## Sc$_{2}$S$_{3}$ (P$\bar{1}$, No. 2)
HSE06 results
calculated band gap: 2.29 eV
lab value: Sc2S3 (Fddd): band gap = 2.53 eV (powder, diffuse reflection spectroscopy)

## PaCo$_{2}$Zn (P6$_{3}$/mmc, No. 194)
r2SCAN results
density: 11.08 g/cm³
energy above competing phases: 57 meV/atom
cohesive energy: 4.49 eV/atom
states at Fermi level: 0.80 per eV per atom

## OsBeSi (P3$_{1}$12, No. 151)
r2SCAN results
density: 11.11 g/cm³
energy above competing phases: 11 meV/atom
cohesive energy: 6.03 eV/atom

## Ca$_{2}$RuO$_{4}$ (P2$_{1}$/c, No. 14)
r2SCAN results
density: 4.63 g/cm³
energy above competing phases: 24 meV/atom
cohesive energy: 5.50 eV/atom
states at Fermi level: 0.26 per eV per atom

## Fe$_{7}$Al (I4/mmm, No. 139), H$_{\mathrm{i}}$ center
r2SCAN results
binding energy of one added H atom: -0.13 eV
volume that one added H atom takes up: 3.1 Å³
change of the cell's net moment with one H atom added: -0.01 μB
net moment lost on adding one H atom: 0.01 μB

## Zn$_{2}$Pt$_{2}$W$_{3}$MoS$_{16}$ (Cmm2, No. 35)
G₀W₀@r²SCAN (with r²SCAN's spin-orbit coupling added) results
calculated least direct gap by G0W0 with spin-orbit coupling: 2.17 eV
calculated excess of the least direct gap over the band gap by G0W0 with spin-orbit coupling: 0.03 eV

## calcium hexafluorosilicate (P-1)
r2SCAN results
energy above competing phases: 27 meV/atom

## Mg$_{2}$TlSn$_{2}$As$_{5}$ (C222$_{1}$, No. 20)
HSE06 results
calculated least direct gap: 1.10 eV
calculated band gap with spin-orbit coupling: 0.81 eV

## half-Heusler MnCoSb
r2SCAN results
density: 7.84 g/cm³
energy above competing phases: 48 meV/atom
cohesive energy: 3.64 eV/atom
states at Fermi level: 0.68 per eV per atom

## Mn4VS5 (I4/m), neutral V vacancy, V-rich
r²SCAN+rVV10 results
formation energy: 2.13 eV

## Ag2MoO4 (Pnma)
r²SCAN+rVV10 results
volume: 14.6 Å³ per atom
lab value: Ag2MoO4 (Fd-3m): volume = 14.45 Å³/atom (298 K, diffraction)

## Cd4Te2SeS (I-42m)
r²SCAN+rVV10 results
shear modulus: 14 GPa
Young's modulus: 38 GPa

## TaO(PO$_{4}$) (Pnma, No. 62)
an optimally tuned hybrid (PBE-based) results
tuned share of exact exchange at short range: 25.8 %
spread of the Wannier function that it's tuned on: 1.11 Å²

## c-Zr$_{3}$N$_{4}$ (I$\bar{4}$3d, No. 220)
r2SCAN results
magnetic moment: 0.00 μB per atom

## Ac$_{2}$CuO$_{4}$ (P4/nmm, No. 129)
r2SCAN results
bulk modulus: 133 GPa

## Cu$_{5}$Al$_{5}$GeO$_{12}$ (P2/m, No. 10)
r²SCAN+U+rVV10 results
density: 5.01 g/cm³
energy above competing phases: 44 meV/atom

## Ba$_{2}$MgCl$_{6}$ (P$\bar{3}$, No. 147)
r²SCAN+rVV10 results
formation energy: -2.75 eV per atom

## Gd$_{8}$AuGa$_{7}$O$_{24}$ (P$\bar{1}$, No. 2)
HSE06 results
calculated band gap: 2.53 eV

## TlBa$_{2}$RhNb$_{2}$O$_{9}$ (P$\bar{3}$m1, No. 164)
r2SCAN results
shear modulus: 102 GPa
Young's modulus: 258 GPa

## Cd30SnSe24S8 (P-43m)
r²SCAN+rVV10 results
shear modulus: 14 GPa
Young's modulus: 38 GPa

## TiNi$_{6}$Pt$_{4}$ZnAl$_{8}$ (P4mm, No. 99)
r2SCAN results
shear modulus: 69 GPa
Young's modulus: 183 GPa

## CuMoO4 (P21/m)
r²SCAN+rVV10 results
magnetic moment: 0.00 μB per atom

## Rb$_{3}$CoSe$_{3}$ (Cmce, No. 64), (101) face
r²SCAN+rVV10 results
surface energy: 0.32 J/m²

## γ''-NbNi$_{3}$ (I4/mmm, No. 139), (112) face
PET-MAD, on structures that it relaxed and DFT didn't results
remark: on (112), O next to Nb, H to Ni
energy of H2O's fragments side by side by a learned potential, which relaxed the structures: -1.79 eV

## NbS$_{3}$-I (P$\bar{1}$, No. 2)
HSE06+D3 results
volume: 18.0 Å³ per atom

## CsGaS$_{3}$ (P2$_{1}$/c, No. 14)
HSE06 results
calculated least direct gap: 3.66 eV
calculated band gap with spin-orbit coupling: 3.63 eV
lab value: optical gap = 2.78 eV (at an unstated temperature, by diffuse reflectance spectroscopy, on a powder), band gap = 2.78 eV (powder, optical absorption edge)

## Cd$_{3}$AsI$_{3}$ (Cmc2$_{1}$, No. 36)
r2SCAN results
electronic permittivity by r2SCAN: 5.42

## HfTa$_{2}$Ir$_{2}$CuInSn$_{2}$ (Imm2, No. 44)
HSE06 results
calculated band gap: 1.15 eV

## YCu$_{2}$InO$_{4}$ (P$\bar{3}$m1, No. 164)
r2SCAN results
formation energy: -1.94 eV per atom

## SnSi9 (I-4)
HSE06 results
calculated least direct gap: 1.75 eV
calculated band gap with spin-orbit coupling: 1.08 eV

## LaPd3Si (Imma), (121) surface
r2SCAN results
surface energy: 1.10 J/m²

## CsCuAl2S4 (Ima2)
r2SCAN results
magnetic moment: 0.00 μB per atom